## SrSeO4 (001) in No. 88, 12.1 Å thick film
HSE03 results
calculated smallest direct gap: 5.480 eV

## rhombohedral Bi2Te3 in No. 166
r2SCAN+D3(BJ) results
calculated smallest direct gap: 0.693 eV
experiment: smallest direct gap 0.18 eV

## B-Ta2O5 (001), 10.7 Å thick film
HSE06 results
calculated smallest direct gap: 4.051 eV
experiment: bulk Ta2O5 (Amm2): band gap 4.0 eV (powder, diffuse reflectance)

## cubic K2GeF6
PBEsol+D3(BJ) results
calculated smallest direct gap: 6.332 eV

## GaSF in Pnnm, sheet, 2 layers
r2SCAN+D3(BJ) results
calculated smallest direct gap: 4.225 eV

## BaHfAs2 (11-20) in No. 194, 10.0 Å thick film
HSE06 results
remark: doubtful
calculated smallest direct gap: 0.239 eV

## Ti2GeO6 in No. 136
HISS results
calculated smallest direct gap: 3.810 eV

## YF3 (0001) in No. 165, 3.5 Å thick film
HSE06 results
calculated smallest direct gap: 8.469 eV

## BaCa4Te5 in No. 12
TM results
calculated smallest direct gap: 2.097 eV

## Tl4ZrTe4 (110) in No. 12, 8.1 Å thick film
PBEsol results
calculated smallest direct gap: 0.927 eV

## IrBiSb in No. 14
SCAN+rVV10 results
remark: doubtful: the gap is so narrow that the bands may be crossed or inverted
calculated smallest direct gap: 0.446 eV

## PdF4, (100) film, about 12 Å thick, with Br for the outermost F
HISS results
calculated smallest direct gap: 1.454 eV

## Pb4CdS5 (001) in No. 87, 8.8 Å thick film
HSE06 results
calculated smallest direct gap: 1.915 eV

## Mo2SSe2Te in No. 8, two-dimensional structure, 3 layers thick
HSE06+D3 results
calculated smallest direct gap: 1.426 eV

## BaTlAs in P3m1, (11-20) surface, 11.5 Å film
HISS+SOC results
calculated smallest direct gap: 1.224 eV

## TlAsTe2 (11-20) in No. 160, 6.2 Å thick film
r2SCAN results
calculated smallest direct gap: 0.833 eV

## Cs2RbGaF6 in Fm-3m, (110) surface, 12.9 Å film
HSE06 results
calculated smallest direct gap: 6.989 eV

## Y3Sc2InN6 in Cmmm, (010) surface, 14.2 Å film
HSE06 results
calculated smallest direct gap: 1.366 eV

## BaBi2F12 in No. 2, two-dimensional structure, 2 layers thick
HISS results
calculated smallest direct gap: 5.920 eV
harmonic mean of the directional hole effective masses: 5.369 mₑ

## Sn2Ge3Se2Te3 in R3m, (11-20) surface, 4.2 Å film
HISS results
calculated smallest direct gap: 1.552 eV

## CsKZn2As2 (11-20) in No. 164, 6.3 Å thick film
HSE06 results
calculated smallest direct gap: 1.542 eV

## Ge2Si5 in No. 12
HISS results
calculated smallest direct gap: 1.481 eV

## CdI2 in No. 166
r2SCAN+D3(BJ)-ATM results
calculated smallest direct gap: 2.916 eV
experiment: CdI2 (P63mc): smallest direct gap 3.8 eV (at an unstated temperature, by optical reflectivity, on a single crystal)

## Cd4HgTe5 in I-4m2
HSE12s results
calculated smallest direct gap: 1.202 eV
experiment: Cd4HgTe5 (alloy, F-43m): band gap 1.05 eV (300 K, optical transmission)